1. monoclinic CrAs₂ (No. 12): RPA@r²SCAN E_form -0.18 eV per atom
2. rhombohedral La₂LuNi₉ (No. 166): SevenNet-0 (machine-learned potential) elastic tensor component C44 32.85 GPa, Hill-averaged Poisson ratio 0.362, polycrystalline P-wave velocity 4.292 km s⁻¹, polycrystalline shear wave velocity 1.996 km s⁻¹, Debye temperature (elastic) 272.7 K
3. orthorhombic RbGeCl₃ (No. 38): HSE06 (remark: doubtful: two programs disagree under PBEsol) calculated direct band gap 1.953 eV [experiment: RbGeCl3 (P21/m): optical gap 3.9 eV (powder, UV-visible absorption edge)]
4. rhombohedral YZr₂Co₄Zn (No. 166): LDA calculated band gap 0.00 eV
5. monoclinic Pd₃Fe₇ (No. 12), spins ferromagnetic: PBEsol E_form 0.08 eV per atom
6. cubic Au₂Ge (No. 225): BLYP elastic tensor component C44 2.55 GPa, Hill-averaged Poisson ratio 0.473, polycrystalline P-wave velocity 2.321 km s⁻¹, polycrystalline shear wave velocity 0.521 km s⁻¹, Debye temperature (elastic) 63.18 K
7. rhombohedral CdSnBr₆ (No. 148): r²SCAN mean atomic volume 30.1 A^3/atom
8. monoclinic Bi₂InO₄F (No. 12), +1.6% biaxial strain in the (001) plane, other dimensions held: MACE-MPA-0 (machine-learned potential) energy difference ΔE with respect to the unstrained lattice 4.654 meV/atom, mean in-plane stress (negative in compression) 3.050 GPa
9. CTe2 (Pnma): HSE06+D3 calculated direct band gap 1.846 eV, orientationally averaged effective hole mass (harmonic average) 0.744 m_e
10. orthorhombic Hf₂SnSiO₈ (No. 44): r²SCAN E_form -3.03 eV per atom
11. FePd4Zn (P4/mmm): PBEsol (remark: not the ground state) mean atomic volume 13.9 A^3/atom
12. tetragonal In₅AlP₂As₄ (No. 99), -2% uniaxial strain along [110]: PBEsol average DOS within approximately ±0.4 eV of the Fermi level 0.445 states/eV per atom, energy difference ΔE with respect to the unstrained lattice 3.874 meV/atom, uniaxial stress (tension positive) -3.090 GPa
13. weberite-type Gd₃NbO₇ (No. 20), +1.5% shear strain between [010] and [100]: HSE06 total magnetic moment per atom 1.91 μB per atom
14. hexagonal TiSe₂ (No. 186), at 3 GPa: HSE06+D3(BJ) (remark: doubtful: the average over energy may be far from the value at the Fermi level itself, and can even change the other way) average DOS within approximately ±0.2 eV of the Fermi level 0.161 states/eV per atom
15. tetragonal MoNiCuAl (No. 99), +2% biaxial strain in the (100) plane: AM05 mean atomic volume 12.8 A^3/atom
16. B2 FeSi: PET-MAD-S 1.6 (machine-learned potential) mean atomic volume 10.1 A^3/atom
17. trigonal HgPbS (No. 156): PBEsol (remark: doubtful: it includes the strain energy of another functional's geometry) E_form -0.24 eV per atom
18. trigonal In₂Al₇ (No. 162): SevenNet-0 (machine-learned potential) (remark: without LO-TO splitting) highest Γ-point phonon frequency 238 cm⁻¹
19. C10H8N2 (P21/c): vdW-DF3-opt1 (remark: doubtful: it includes the strain energy of another functional's geometry) E_form 0.13 eV per atom
20. trigonal LaPtSbO₆ (No. 149), -2.4% biaxial strain in the (10-10) plane, other dimensions held: HSE06+BSE (remark: doubtful) Eb^exc of the direct-exciton ground state 1.818 eV, real part of the complex refractive index at 589 nm with excitonic effects 2.165
21. monoclinic CuGeSiP₃ (No. 8), Cm order with 57% unlike pairs: PBEsol E_form -0.12 eV per atom
22. tetragonal Nb₅Te₂ (No. 139): vdW-DF-C09 mean atomic volume 20.8 A^3/atom
23. TlGaSSe (P3m1): rev-vdW-DF2 E_form -0.34 eV per atom
24. NaAlAsH (P63mc): r²SCAN lowest optical-branch frequency at the BZ center (negative for an imaginary mode) 60.40 cm⁻¹
25. monoclinic Ba₂Sr₄N₃H₃ (No. 12), +1% biaxial strain in the (010) plane: PBEsol calculated band gap 1.73 eV
26. trigonal TiMn₂Se₆ (No. 164): PBEsol+DMFT largest long-lived d-shell local moment in the paramagnetic state 2.985 μB, max. d-shell μ_inst 3.255 μB
27. tetragonal FePdAl₂ (No. 123): PBEsol+SOC average DOS within approximately ±0.2 eV of the Fermi level 0.292 states/eV per atom
28. Y5Mo2O12 (C2/m): r²SCAN min. Mo–1NN distance 1.917 Å, d_max from Mo to its first coordination shell 2.119 Å
29. TaNbAs2 (P3m1): AM05 calculated band gap 0.00 eV
30. C14H10 (P21): rVV10 (remark: without LO-TO splitting) highest Γ-point phonon frequency 3129 cm⁻¹ [experiment: highest zone-centre phonon 3088 cm⁻¹ (295 K, Raman scattering)]
31. tetragonal FeRhPt (No. 129): r²SCAN average DOS within approximately ±0.2 eV of the Fermi level 0.957 states/eV per atom, electron spin polarization in an energy window around EF -7.52 %, largest single-site spin moment (m_max) 3.169 μB
32. Ba2CdSeO6 (Fm-3m): HSE06 calculated band gap 1.61 eV